First-principles data

At the DFT-HSE06 level, Ni substituting for Si in SrSiO3 (Pm-3m) (1 in 8) (remark: doubtful: the moment doesn't fit the electron count, so bands are partly filled on this k-mesh) shows a theoretical maximum gap around the Fermi energy of 5.248 eV, a theoretical HOMO-LUMO gap of 0.000 eV, a net μ_spin per cell of 2.5 μB and a maximum local spin moment of 1.743 μB.

At the PBEsol0 level, MgTa2N4 (Cmcm) shows a theoretical maximum gap around the Fermi energy of 1.835 eV and a theoretical HOMO-LUMO gap of 1.835 eV.

According to M06-2X, the Tl_Cd defect in Mg3CdS4 (#215) (substituted fraction x = 1/8) (remark: doubtful) has a theoretical maximum gap around the Fermi energy of 3.136 eV.

According to DFT-HSE06, the W_Nb defect in LiSc2NbO6 (#146) (substituted fraction x = 1/4) has a theoretical maximum gap around the Fermi energy of 3.615 eV, a theoretical HOMO-LUMO gap of 1.608 eV and a net μ_spin per cell of 1 μB.

At the HSE06+D3(BJ) level, the N_S defect (site 2 of 4) in HfTiS2Se2 (#156) (substituted fraction x = 1/12) shows a theoretical maximum gap around the Fermi energy of 0.384 eV and a theoretical HOMO-LUMO gap of 0.000 eV.

According to DFT-HSE06, Zn5S3Te2 (#160) has a theoretical maximum gap around the Fermi energy of 1.147 eV and a theoretical HOMO-LUMO gap of 1.147 eV.

At the HISS level, a neutral S vacancy (next to 1 S) in a sheet of AsS2 (30-atom cell) shows a theoretical maximum gap around the Fermi energy of 2.808 eV and a theoretical HOMO-LUMO gap of 2.808 eV.

According to DFT-HSE06, Se substituting for O (next to 1 Ga and 2 Ta) in wolframite-type GaTaO4 (P2/c) (1 in 16) has a theoretical maximum gap around the Fermi energy of 3.071 eV and a theoretical HOMO-LUMO gap of 3.071 eV. Experiment gives undoped GaTaO4 (P2/c) a band gap of 4.61 eV (powder, diffuse reflectance).

According to DFT-HSE06, the In_Zn defect (site 3 of 4) in Zn8S7Se (#115) (6.25% In-doped) (remark: doubtful) has a theoretical maximum gap around the Fermi energy of 2.215 eV, a net μ_spin per cell of 0.111 μB and a maximum local spin moment of 0.032 μB.

At the r2SCAN+D3(BJ)-ATM level, the Zn_Ga defect (site 2 of 3) in Ga5AlSb6 (#25) (substituted fraction x = 1/10) shows a theoretical maximum gap around the Fermi energy of 0.555 eV and a theoretical HOMO-LUMO gap of 0.000 eV.

At the HISS level, a vanadium substitutional on Si in beta-NaFeO2-type MgSiN2 (substituted fraction x = 1/8) (remark: doubtful) shows a theoretical maximum gap around the Fermi energy of 3.996 eV. When undoped MgSiN2 (Pna21) is measured, the band gap is 5.6 eV (X-ray emission and absorption).

At the DFT-r2SCAN level, a neutral Hg-on-Si antisite in Li2HgSiSe4 (I-42m) (32-atom cell) shows a theoretical maximum gap around the Fermi energy of 1.272 eV and a theoretical HOMO-LUMO gap of 0.000 eV.